DFT results

Formula; Space group; System; experimental value; Theory; Remark; Result
tetragonal La₂Co₃CuAs₄; P4̄m2; Al on the As site (Al_As) (site 2 of 3), dopant: Al, 12.5%; -; r²SCAN+rVV10; -; "density of states N(E) averaged over approximately EF ± 0.4 eV 0.488 states/eV per atom; near-EF spin polarization -7.40 %; total magnetic moment per cell 2.718 Bohr magnetons; max. atomic spin moment ms 1.677 Bohr magnetons"
CaPdIn; P31m; Pt substituting for Pd (next to 3 Ca and 6 In), 1 in 9; -; r²SCAN+SOC; -; density of states N(E) averaged over approximately EF ± 0.4 eV 0.462 states/eV per atom
orthorhombic MoNi₂Si₃; Pmc2₁; -; -; r²SCAN+rVV10; -; density of states N(E) averaged over approximately EF ± 0.4 eV 0.236 states/eV per atom
rhombohedral Sc₂SiTe; R3̄m; As on the Si site (As_Si), 1/7 substitution; -; OFR2; -; density of states N(E) averaged over approximately EF ± 0.4 eV 0.218 states/eV per atom
trigonal Ti₃MoRh₂; P3̄m1; -; -; hybrid DFT (HSE06); -; density of states N(E) averaged over approximately EF ± 0.4 eV 0.300 states/eV per atom
trigonal Ta₂Nb₃VC₃; P3m1; neutral vanadium vacancy (Vac_V), 36 atoms/cell; -; DFT-PBEsol; -; density of states N(E) averaged over approximately EF ± 0.4 eV 0.523 states/eV per atom
hexagonal YAuSi; P6₃mc; neutral Si vacancy (V_Si), 24 atoms/cell; -; DFT-PBEsol; -; density of states N(E) averaged over approximately EF ± 0.4 eV 0.423 states/eV per atom
tetragonal NbSi₄C₅; I4̄m2; neutral C vacancy (V_C) (site 3 of 3), 50 atoms/cell; -; GFN1-xTB (tight binding); -; density of states N(E) averaged over approximately EF ± 0.4 eV 0.389 states/eV per atom
monoclinic AsS; C2/m; Sb on the S site (Sb_S), 1/24 substitution; -; vdW-DF2; -; density of states N(E) averaged over approximately EF ± 0.4 eV 0.110 states/eV per atom
trigonal ScRu₃Sn₂; P3̄m1; neutral Sn vacancy (V_Sn) (site 2 of 3), 36 atoms/cell; -; DFT (r2SCAN); doubtful; density of states N(E) averaged over approximately EF ± 0.4 eV 0.688 states/eV per atom
rhombohedral Ti₂RhC; R3̄m; S on the C site (S_C), 1/7 substitution; -; DFT (r2SCAN); -; density of states N(E) averaged over approximately EF ± 0.4 eV 0.602 states/eV per atom
NbAl3; Pm-3m; -; -; N12-SX; -; density of states N(E) averaged over approximately EF ± 0.4 eV 0.395 states/eV per atom
δ-Al₃Ni₂; -; As on the Al site (As_Al) (11-fold site), 1/18 substitution; -; DFT (r2SCAN); -; density of states N(E) averaged over approximately EF ± 0.4 eV 0.253 states/eV per atom
FeIr4ZnGa2; P4/mmm; neutral Ir-on-Ga antisite (site 1 of 2), 32-atom cell; -; DFT-PBEsol; -; "density of states N(E) averaged over approximately EF ± 0.4 eV 0.460 states/eV per atom; near-EF spin polarization -1.98 %; total magnetic moment per cell 16.04 Bohr magnetons; max. atomic spin moment ms 3.156 Bohr magnetons"
Ti2GaN; P63/mmc; Ta substituting for Ti, 1 in 16; -; r²SCAN+D3(BJ); -; density of states N(E) averaged over approximately EF ± 0.4 eV 0.400 states/eV per atom
ScHfPt; Pnma; Fe substituting for Pt, 1 in 8; -; hybrid DFT (HSE06); -; density of states N(E) averaged over approximately EF ± 0.4 eV 0.507 states/eV per atom
orthorhombic Pd₂P; Cmc2₁; -; -; DFT-PBEsol; -; density of states N(E) averaged over approximately EF ± 0.4 eV 0.339 states/eV per atom
rhombohedral BaSrPtGe; R3m; Ga on the Ge site (Ga_Ge), 1/7 substitution; -; DFT-PBEsol; -; density of states N(E) averaged over approximately EF ± 0.4 eV 0.779 states/eV per atom
orthorhombic Ta₄NbV₃C₈; Pmm2; Ge on the C site (Ge_C) (site 4 of 6), 1/16 substitution; -; rMS-RPBEl; -; density of states N(E) averaged over approximately EF ± 0.4 eV 0.395 states/eV per atom
orthorhombic Pd₃B; Pnma; Ag on the Pd site (Ag_Pd) (13-fold site), 1/24 substitution; -; rev-vdW-DF2; -; density of states N(E) averaged over approximately EF ± 0.4 eV 0.384 states/eV per atom
rhombohedral Ta₂V₃Co; R3̄m; -; -; HISS; -; density of states N(E) averaged over approximately EF ± 0.4 eV 0.739 states/eV per atom
trigonal Sc₂Pd₃Al; P3̄m1; -; -; GAM; -; density of states N(E) averaged over approximately EF ± 0.4 eV 0.652 states/eV per atom
orthorhombic GeSi₈C; Imm2; neutral Ge self-interstitial (Geᵢ), 50 atoms/cell; -; DFT (r2SCAN); -; density of states N(E) averaged over approximately EF ± 0.4 eV 0.026 states/eV per atom
SnGe; R3m; neutral Ge vacancy (site 3 of 7), 42-atom cell; -; DFT (r2SCAN); -; density of states N(E) averaged over approximately EF ± 0.4 eV 0.188 states/eV per atom
tetragonal Zr₄CoNi; I422; neutral Co-on-Ni antisite defect (Co_Ni), 24 atoms/cell; -; DFT (r2SCAN); -; density of states N(E) averaged over approximately EF ± 0.4 eV 1.141 states/eV per atom
monoclinic CoRuP₂; P2₁/m; neutral P-on-Ru antisite defect (P_Ru), 32 atoms/cell; -; hybrid DFT (HSE06); -; density of states N(E) averaged over approximately EF ± 0.4 eV 0.313 states/eV per atom
hexagonal MoTiTe₄; P6̄m2; -; -; r²SCAN+rVV10; -; density of states N(E) averaged over approximately EF ± 0.4 eV 0.307 states/eV per atom
orthorhombic Sr₂Fe₃O₃S₂; Pbam; N on the S site (N_S), 1/8 substitution; -; hybrid DFT (HSE06); -; "density of states N(E) averaged over approximately EF ± 0.4 eV 0.000 states/eV per atom; total magnetic moment per cell 49 Bohr magnetons; max. atomic spin moment ms 3.701 Bohr magnetons"
trigonal Zr₃TiSeTe₇; P3m1; neutral Se-on-Te antisite defect (Se_Te) (site 7 of 7), 36 atoms/cell; -; HSE12; -; density of states N(E) averaged over approximately EF ± 0.4 eV 0.219 states/eV per atom
hexagonal Pt₃Ag; P6̄m2; Au on the Ag site (Au_Ag), 1/9 substitution; -; DFT (r2SCAN); -; density of states N(E) averaged over approximately EF ± 0.4 eV 1.044 states/eV per atom
rhombohedral Ti₄Rh₃; R3̄; neutral Ti vacancy (V_Ti) (next to 8 Ti), 28 atoms/cell; -; TM; -; density of states N(E) averaged over approximately EF ± 0.4 eV 1.161 states/eV per atom
cubic LaMn₇O₁₂; Im3̄; -; LaMn7O12 (C2/m): ordered moment 3.86 μB (for Mn, the largest, on the A-site manganese, at 1.5 K, by neutron diffraction, on a powder); r²SCAN+rVV10; -; "density of states N(E) averaged over approximately EF ± 0.4 eV 0.155 states/eV per atom; near-EF spin polarization 99.85 %; max. atomic spin moment ms 3.599 Bohr magnetons"